{"compound": "Al2PAs", "space_group": "P3m1", "system": "+3% [0001] uniaxial strain", "method": "r²SCAN", "volume [Å^3/atom]": 22.1}
{"compound": "As3P", "space_group": "P-1", "method": "r2SCAN+rVV10", "volume [Å^3/atom]": 22.7}
{"compound": "CsRb2Au3Sb2", "space_group": "R-3m", "method": "SCAN", "volume [Å^3/atom]": 34.4}
{"compound": "TaNbV2O10", "space_group": "Amm2", "method": "r²SCAN", "volume [Å^3/atom]": 15.4}
{"compound": "Ba2NF", "space_group": "R-3m", "system": "at 8 GPa", "method": "r2SCAN+D4", "volume [Å^3/atom]": 20.3}
{"compound": "moganite (SiO2)", "measured": "volume 12.67 Å³/atom (298 K, diffraction)", "method": "BKS (force field)", "remark": "doubtful", "volume [Å^3/atom]": 12.1}
{"compound": "In2Ga4PAs5", "space_group": "Pmm2", "system": "-2.4% [001] uniaxial strain", "method": "HSE06", "volume [Å^3/atom]": 24.0}
{"compound": "Bi2OS2", "space_group": "P4/nmm", "method": "LDA", "volume [Å^3/atom]": 21.2}
{"compound": "TaTi3C4", "space_group": "Pm-3m", "method": "r2SCAN-L", "volume [Å^3/atom]": 10.4}
{"compound": "CaB2HfO6", "space_group": "R-3c", "system": "(0001) plane strained biaxially by -3.6%", "method": "PBEsol", "volume [Å^3/atom]": 10.9}
{"compound": "WC-type ZrTe", "system": "(10-10) plane strained biaxially by +1.6%", "measured": "unstrained ZrTe (P-6m2): volume 23.68 Å³/atom (diffraction)", "method": "r²SCAN", "volume [Å^3/atom]": 24.7}
{"compound": "face-centered cubic Au", "measured": "volume 16.88 Å³/atom (293 K, diffraction)", "method": "r²SCAN", "volume [Å^3/atom]": 17.5}
{"compound": "LiAlTe2O8", "space_group": "C2/m", "method": "SevenNet-0+D3(BJ) (machine-learned potential)", "volume [Å^3/atom]": 12.1}
{"compound": "CaAgCuSi2", "space_group": "I-4m2", "system": "at 1.5 GPa", "method": "AM05", "volume [Å^3/atom]": 16.9}
{"compound": "AuNa3", "space_group": "I4/mmm", "method": "HSE06", "volume [Å^3/atom]": 24.9}
{"compound": "La2PdCu", "space_group": "P4/mmm", "method": "optB88-vdW", "volume [Å^3/atom]": 25.2}
{"compound": "ZrAuIn", "space_group": "P6_3mc", "method": "r2SCAN+SOC", "volume [Å^3/atom]": 21.0}
{"compound": "BTe", "space_group": "Fmm2", "method": "HSE06+D3", "volume [Å^3/atom]": 21.2}
{"compound": "Mg2PdSi2", "space_group": "P4/mbm", "method": "r2SCAN+SOC", "volume [Å^3/atom]": 16.7}
{"compound": "CuRh3", "space_group": "I4/mmm", "method": "optB88-vdW", "volume [Å^3/atom]": 13.6}
{"compound": "LiPd2In", "space_group": "Fm-3m", "method": "r²SCAN", "volume [Å^3/atom]": 15.5}
{"compound": "Nb3VC2Si2", "space_group": "Pm", "method": "SOGGA", "volume [Å^3/atom]": 13.0}
{"compound": "Al2GaB2P5", "space_group": "Cm", "system": "+1.5% [010] uniaxial strain", "method": "PBEsol", "volume [Å^3/atom]": 16.6}
{"compound": "NbCoNiAl", "space_group": "F-43m", "method": "HSE06", "remark": "doubtful", "volume [Å^3/atom]": 13.4}
{"compound": "NbNiGe", "space_group": "I4/mmm", "method": "MACE-MPA-0 (machine-learned potential)", "volume [Å^3/atom]": 14.4}
{"compound": "InGa3P2Sb2", "space_group": "P-4m2", "method": "LDA", "volume [Å^3/atom]": 24.9}
{"compound": "YHfGa6", "space_group": "P4/mmm", "method": "LDA", "volume [Å^3/atom]": 16.9}
{"compound": "fluorite-type PtSn2", "measured": "volume 22.19 Å³/atom (diffraction)", "method": "r2SCAN+SOC", "volume [Å^3/atom]": 22.6}
{"compound": "Hf2RuCu", "space_group": "Fm-3m", "system": "+0.8% [110] uniaxial strain", "method": "r²SCAN", "volume [Å^3/atom]": 16.9}
{"compound": "CaPbHf2O6", "space_group": "Imm2", "method": "PBEsol", "volume [Å^3/atom]": 13.2}
{"compound": "CuAg", "space_group": "P6/mmm", "method": "PBEsol", "volume [Å^3/atom]": 16.1}
{"compound": "Zn3CdGa2P2N8", "space_group": "P1", "method": "r²SCAN", "volume [Å^3/atom]": 11.0}